Computed values

layered perovskite MoSr2O4 was studied in r2SCAN meta-GGA, where its average volume per atom equals 14.2 Å³/atom.

ScBC in P63/mmc, No. 194 was studied in r2SCAN meta-GGA, where its average volume per atom equals 8.9 Å³/atom.

Os2RuB6 in Pmmn, No. 59 was studied in r2SCAN meta-GGA, where its average volume per atom equals 9.1 Å³/atom.

TaVRe in Imma was studied in r2SCAN meta-GGA, where its average volume per atom equals 15.6 Å³/atom.

Within HSE06+D3, Ca2TeBr2 in R3m, No. 160 is found to have an average volume per atom of 31.0 Å³/atom.

AlSr2SiO6 in Fm-3m, No. 225 was studied in r2SCAN meta-GGA, where its average volume per atom equals 10.4 Å³/atom.

Within r2SCAN meta-GGA, CoBe2Ge in Fm-3m is found to have an average volume per atom of 9.9 Å³/atom.

Rb2CdZn2GeTe6 in C2/c was studied in r2SCAN meta-GGA, where its average volume per atom equals 36.2 Å³/atom.

Within r²SCAN+rVV10, Cs2DyAg3Te4 in Pnma is found to have an average volume per atom of 32.4 Å³/atom.

Within HSE06 hybrid DFT, Al2Nb2O7 in C2/m is found to have an average volume per atom of 11.3 Å³/atom.

Ir4Os2Mo2TaLi3 in P-3m1, No. 164 was studied in r²SCAN+rVV10, where its average volume per atom equals 13.8 Å³/atom.

Sr4SiBi4 in P-43n, No. 218 was studied in r²SCAN+rVV10, where its average volume per atom equals 36.0 Å³/atom.

Zn3Pt3TiHf2 in Cmcm, No. 63 was studied in r2SCAN meta-GGA, where its average volume per atom equals 16.5 Å³/atom.

Within r2SCAN meta-GGA, SrLi2O in P4/nmm, No. 129 is found to have an average volume per atom of 18.9 Å³/atom.

Ga2GeO5 in P-1, No. 2 was studied in HSE06 hybrid DFT, where its average volume per atom equals 10.6 Å³/atom.

Within r²SCAN+U, WTiO5 in I-4, No. 82 is found to have an average volume per atom of 12.7 Å³/atom.

Within r2SCAN meta-GGA, TlIO3 in R3m is found to have an average volume per atom of 18.6 Å³/atom.

Nb3Li in P4/mmm, No. 123 was studied in GGA-PBEsol, where its average volume per atom equals 17.8 Å³/atom.

Al6RuMo4B4 in Immm, No. 71 was studied in r2SCAN meta-GGA, where its average volume per atom equals 12.0 Å³/atom.

SnIr3Fe2 in P-3m1, No. 164 was studied in r2SCAN meta-GGA, where its average volume per atom equals 14.7 Å³/atom.

FeNiB2 in P21/m was studied in r2SCAN meta-GGA, where its average volume per atom equals 7.9 Å³/atom.

In the lab, ZnC3H9P2O6N·H2O (P-1) shows a volume of 9.20 Å³/atom (110 K, diffraction). Within HSE06+D3, ZnC3H9P2O6N·H2O in P-1, No. 2 is found to have an average volume per atom of 9.0 Å³/atom.

PtSrSb2 in Cmcm, No. 63 was studied in r²SCAN+rVV10, where its average volume per atom equals 26.6 Å³/atom.

Within r²SCAN+rVV10, TlGeTe2 in P21/c is found to have an average volume per atom of 35.3 Å³/atom.